DFT results

B2 LiAg by PW91 (remark: doubtful) => ⟨v_F⟩ 9.116 10⁵ m/s
manganese mercury telluride Mn₂HgTe₃ (space group I-4m2, #119), spins alternating (110) planes by DFT (PBE) => average volume per atom 33.3 Å^3/atom
blue gold (AuIn₂) by DFT (r2SCAN) => density of states within about 0.2 eV of the Fermi energy 0.336 states/eV per atom, ⟨v_F⟩ 11.88 10⁵ m/s, G_H 22.09 GPa, Hill Young's modulus E_H 59.85 GPa, elastic tensor component C11 92.94 GPa, elastic tensor component C12 56.58 GPa
erbium nickel phosphide Er₂Ni₁₂P₇ (space group P-6, #174) by DFT (PBE) (remark: 4f levels left out) => calculated E_g sampled on the k-grid (possibly larger than the full-zone gap, set to 0 when less than 0.1 eV) 0.00 eV
Cr1 Fe1 Ge1 Si1 (space group P2₁, #4), +0.5% biaxial strain in the (100) plane by DFT-LDA => density of states within about 0.2 eV of the Fermi energy 0.827 states/eV per atom, spin polarization near E_F -25.83 %, max. atomic spin moment m_s 0.880 Bohr magnetons
sodium lutetium sulfide (NaLuS₂) (space group R-3m, #166) by PBE+D3 => average volume per atom 21.3 Å^3/atom [measured: volume = 21.69 Å³/atom (300 K, diffraction)]
Cd1 Ge1 Te4 Tl2 (space group I-42m, #121), -1% uniaxial strain along [001] by DFT (PBE) => average volume per atom 33.9 Å^3/atom [measured: unstrained Cd1 Ge1 Te4 Tl2 (I-42m): volume = 31.08 Å³/atom (175 K, diffraction)]
zirconium tin oxide ZrSnO₄ (space group C2, #5) by mBJ => calculated direct band gap 4.597 eV
Fe-Co-Ni compound FeCo₂Ni₃ (space group P2/m, #10), +1.5% biaxial strain in the (001) plane by MACE-MPA-0 (machine-learned potential) => average volume per atom 11.4 Å^3/atom
As1 N1 Nb2 O1 (space group P2/m, #10), at 4 GPa by WC => calculated energy band gap 0.00 eV
LiC (space group Immm), +4.5% biaxial strain in the (001) plane by PBE+D3(BJ) (remark: without LO-TO splitting) => top zone-centre optical mode 1838 cm-1 [measured: unstrained LiC (Immm): highest zone-centre phonon = 1872 cm⁻¹ (powder, Raman at room temperature)]
hafnium zirconium selenide HfZrSe₄ (space group I-4m2, #119), +0.75% biaxial strain in the (001) plane by DFT (PBEsol) => energy relative to the unstrained structure 1.792 meV/atom, ⟨σ_∥⟩ (tension positive) 1.540 GPa
Ta2O5 (space group I4/mmm) by DFT (PBEsol) => average volume per atom 18.6 Å^3/atom [measured: Ta2O5 (Pmmm): volume = 12.73 Å³/atom (diffraction)]
GeS2 (space group P6222) by HSE03 => calculated energy band gap 1.79 eV [measured: GeS2 (phase not stated): band gap = 3.4 eV]
tin silicide Sn₉Si₇ (space group Cmm2, #35), -1.6% biaxial strain in the (001) plane by DFT (PBEsol) => distance from tin to the furthest atom in its first coordination sphere 2.764 Å, lattice strain Δd/d_0 of the (001) planes 1.472 %
Ge2 Si1 Sn1 (space group Cm, #8), R3m order with 25% unlike pairs by GFN1-xTB (tight binding) => energy relative to the Cm ordering with 62% unlike pairs 72.97 meV/atom
molybdenum iron boride MoFeB₂ (space group Pmc2₁, #26) by RPBE => density of states within about 0.2 eV of the Fermi energy 0.578 states/eV per atom, spin polarization near E_F -36.79 %, max. atomic spin moment m_s 1.648 Bohr magnetons
lutetium oxyiodide (LuOI) (space group P4/nmm, #129), +2% biaxial strain in the (001) plane by MACE-MPA-0+D3(BJ) (machine-learned potential) => energy relative to the unstrained structure 7.195 meV/atom, ⟨σ_∥⟩ (tension positive) 2.537 GPa
Li2 O7 P2 Pd1 (space group Imma, #74), +1.5% uniaxial strain along [100] by DFT (PBE) => conduction-band effective mass 3.49 mₑ
chalcopyrite copper aluminum disulfide by DFT (PBEsol) => average volume per atom 18.1 Å^3/atom [measured: volume = 18.38 Å³/atom (diffraction)]
TaNbO5 (space group P1) by MACE-MPA-0+D3(BJ) (machine-learned potential) => average volume per atom 13.1 Å^3/atom
Mg3 Se1 Te2 (space group P-3m1, #164) by DFT (PBEsol) => harmonic mean of the directional hole effective masses 0.315 mₑ
strontium titanium ruthenium oxide Sr₂TiRuO₆ (space group P4/mcc, #124) by DFT (PBE) => density of states within about 0.4 eV of the Fermi energy 0.384 states/eV per atom, energy relative to the I4/m ordering 6.578 meV/atom
Ga2 N1 P1 (space group R3m, #160) by DFT-LDA => E_form -0.34 eV per atom